DFT results

tetragonal zirconia (ZrO2) (space group P4_2/nmc), (001) plane strained biaxially by -3% / DFT (PBE) / V/N 11 Å3/atom; vs experiment: unstrained ZrO2 (P42/nmc): volume = 11.16 Å³/atom (diffraction)